Simulation summary

triclinic ScPd4Au5 (P-1, triclinic), (001) surface plane, 6.1 Å slab
functional: N12
remark: doubtful: it includes the strain energy of another functional's geometry
specific surface energy: 1.29 J m-2

La3AgO6 (P2/m)
functional: hybrid DFT (HSE06)
ΔH_f: -2.67 eV per atom

Pb4SSe3 (P4/mmm), neutral Se-on-Pb antisite (next to 4 S and 2 Se), 32-atom cell, from the pure elements
functional: DFT (r2SCAN)
defect formation enthalpy ΔH_f: 3.16 eV

triclinic Zr2Ti4MoN7 (P-1, triclinic), neutral Ti vacancy (VTi) (site 2 of 2), calculated in a cell of 42 atoms
functional: DFT (r2SCAN)
mean outward NN displacement Δr around the defect: 0.080 Å
greatest distance moved by any host atom: 0.239 Å

orthorhombic CsLiCu2Br4 (I222, orthorhombic)
functional: BLYP
ΔH_f: -1.27 eV per atom

MgLa2MnO6 (R-3), (11-20) surface, 11.0 Å film
functional: HISS
remark: doubtful: the result may have an error that comes from the set-up or the analysis
largest local spin magnetic moment μ_spin: 2.723 μ_B

trigonal CsPbBiCl6 (P312, trigonal), (11-20) surface plane, 14.6 Å slab
functional: DFT (r2SCAN)
EA: 3.14 eV

ilmenite-type CaSnO3, (10-11) surface plane, 13.6 Å slab
functional: r2SCAN+rVV10+SOC
valence band maximum below the vacuum level: 5.25 eV
expt.: CaSnO3 (Pnma): ionisation energy 8.305 eV (film, 12 nm, in situ UPS)

tetragonal BaAg2F8 (I422, tetragonal)
functional: hybrid DFT (HSE06)
computed max. energy gap near E_F: 3.996 eV
computed energy gap between occupied and unoccupied states: 3.996 eV

rhombohedral Sc2Se3 (R-3m, rhombohedral)
functional: rVV10
volume: 24.7 Å^3/atom

tetragonal Ta5Ru3 (P4/mmm, tetragonal)
functional: hybrid DFT (HSE06)
computed energy gap: 0.00 eV

clinopyroxene MgGeO3, Sn replacing Ge (SnGe), site fraction 1/8
functional: TM
remark: doubtful: it includes the strain energy of another functional's geometry
substitution energy: 1.06 eV